Computed values

| crystal | symmetry | case | functional | remark | result | experiment |
|---|---|---|---|---|---|---|
| Sc2InAlN4 | R-3m | - | HSE06 | - | calculated direct band gap 3.408 eV | - |
| tetragonal Hf1 La1 Rh2 | P4/mmm | - | LDA | - | density of states within about 0.2 eV of the Fermi energy 0.796 states/eV per atom; mean Fermi velocity ⟨v$_F$⟩ 3.314 10⁵ m/s | - |
| Ba2PdCu | R3m | - | MACE-MPA-0 (machine-learned potential) | - | G$_H$ 6.19 GPa; Young's modulus (Voigt–Reuss–Hill average) 15.91 GPa; elastic stiffness coefficient c$_{11}$ 35.10 GPa; elastic stiffness coefficient c$_{12}$ 16.36 GPa; elastic stiffness coefficient c$_{13}$ 2.23 GPa; elastic stiffness coefficient c$_{33}$ 15.24 GPa | - |
| rhombohedral As2 In5 P2 Sb1 | R3m | - | HSE06 | - | calculated band gap 0.00 eV | - |
| tetragonal Al4 Nb2 Y1 | I4/mmm | - | r2SCAN | - | density of states within about 0.2 eV of the Fermi energy 0.473 states/eV per atom | - |
| monoclinic F2 Se1 Te1 Y2 | C2/m | biaxially strained by +1% in the (010) plane, cell otherwise fixed | PBEsol | - | E(ε) − E(0) 2.206 meV per atom; ⟨σ$_∥$⟩ (tension positive) 1.558 GPa | - |
| Fe3Se4 | Fd-3m | - | r2SCAN | not the ground state | net spin moment 1.41 μB/atom | Fe3Se4 (C2/m): saturation moment per atom = 0.1671 μB (powder, experimental value quoted from Tewari 2020) |
| tetragonal Ag3 Ga1 Mg4 | P4/mmm | - | r2SCAN | - | density of states within about 0.2 eV of the Fermi energy 0.257 states/eV per atom | - |
| rhombohedral Ba1 F3 Fr1 | R3c | - | PET-MAD-S 1.6 (machine-learned potential) | - | lowest zone-center optical phonon frequency (negative if imaginary) 40.49 cm-1 | - |
| L12 FePd$_3$ | Pm$\bar{3}$m | +4.5% biaxial strain parallel to (110) | r2SCAN | - | volume per atom 15.2 Å³/atom | - |
| trigonal Ga1 In1 S1 Se1 | P3m1 | - | vdW-DF3-opt1 | - | volume per atom 25.0 Å³/atom | - |
| In2GaAlSb3As | P1 | +2% biaxial strain in the (001) plane, other dimensions held | PBEsol0 | - | calculated direct band gap 1.266 eV; E(ε) − E(0) 9.128 meV per atom; ⟨σ$_∥$⟩ (tension positive) 2.395 GPa | - |
| rhombohedral Be1 S5 Zn4 | R3m | - | PBEsol | - | reciprocal of the direction-averaged inverse hole effective mass 0.417 mₑ; G$_H$ 37.48 GPa; Young's modulus (Voigt–Reuss–Hill average) 97.52 GPa; elastic stiffness coefficient c$_{11}$ 136.8 GPa; elastic stiffness coefficient c$_{12}$ 55.68 GPa | - |
| YSc2Ga3N6 | P-3m1 | - | rMS-RPBEl | - | CBM effective mass 0.30 mₑ | - |
| cubic Ag1 Sn2 | Fm$\bar{3}$m | -1.6% biaxial strain parallel to (111) | PET-OMAD-S (machine-learned potential) | without LO-TO splitting | highest-frequency Γ mode without LO–TO splitting 122 cm-1 | - |
| cubic O8 Si1 Sr6 | Fm$\bar{3}$m | - | PBEsol | - | compression modulus 100 GPa | - |